First-principles data

GGA-PBEsol predicts that hexagonal Co4 Ge1 Si1 (space group P-6m2) has a calculated density of 8.695 g/cm3, a nearest-neighbor distance averaged over all atoms of 2.300 Å, a unit cell dimension a of 3.898 Å, a lattice parameter c of 4.883 Å and an average Co-site bond length (first coordination sphere) of 2.504 Å.

GGA-PBE predicts that tetragonal As3 Cs5 Sr2 (space group I4/mmm) has a calculated density of 4.075 g/cm3, a nearest-neighbor distance averaged over all atoms of 3.587 Å, a unit cell dimension a of 5.703 Å, a lattice parameter c of 26.67 Å and an average Cs-site bond length (first coordination sphere) of 3.941 Å.

GGA-PBEsol predicts that cubic Cl6 Cs2 Sc1 Tl1 (space group Fm-3m) (-0.8% (001) biaxial strain) has a calculated density of 3.751 g/cm3, a nearest-neighbor distance averaged over all atoms of 2.789 Å, a shortest Sc–X distance (X in the first shell) of 2.459 Å, a distance from Sc to its farthest first-shell neighbor of 2.474 Å and an out-of-plane strain ε_⊥ for the (001) orientation of 0.254 %.

GGA-PBEsol gives InLiMoO4 (space group Cm) a calculated density of 3.733 g/cm3, a nearest-neighbor distance averaged over all atoms of 1.871 Å, a unit cell dimension a of 14.54 Å, a b of 6.088 Å, a lattice parameter c of 5.901 Å and an angle between the a and c axes of the conventional cell of 106.3 °.

GGA-PBEsol predicts that SiSn (space group P63mc) (started as P63mc (form 2)) has a calculated density of 4.530 g/cm3, a nearest-neighbor distance averaged over all atoms of 2.592 Å, a unit cell dimension a of 4.233 Å, a lattice parameter c of 13.87 Å and a shortest interatomic distance involving Sn of 2.590 Å.

GGA-PBEsol gives cubic PbTiO3 (space group Pm-3m) a calculated density of 8.366 g/cm3, a nearest-neighbor distance averaged over all atoms of 2.121 Å, a unit cell dimension a of 3.918 Å and a mean distance d_avg of the 12 nearest atoms from the Pb site of 2.771 Å. Experiment gives PbTiO3 (Pm-3m) a = 3.97 Å (cubic). Experiment gives PbTiO3 (P4mm) a density of 7.94 g/cm³.

GGA-PBE gives anti-Ruddlesden-Popper Sr4Sb2O (space group I4/mmm) a calculated density of 4.649 g/cm3, a nearest-neighbor distance averaged over all atoms of 2.872 Å, a unit cell dimension a of 5.005 Å, a lattice parameter c of 17.40 Å and a mean distance d_avg of the 9 nearest atoms from the Sb site of 3.506 Å.

GGA-PBEsol predicts that rutile TiO2 has a calculated density of 4.279 g/cm3, a nearest-neighbor distance averaged over all atoms of 1.943 Å, a unit cell dimension a of 4.592 Å, a lattice parameter c of 2.940 Å and a mean distance d_avg of the 6 nearest atoms from the Ti site of 1.954 Å. In the lab, it shows a density of 4.23 g/cm³ (rutile, natural mineral) and a = 4.593 Å (rutile).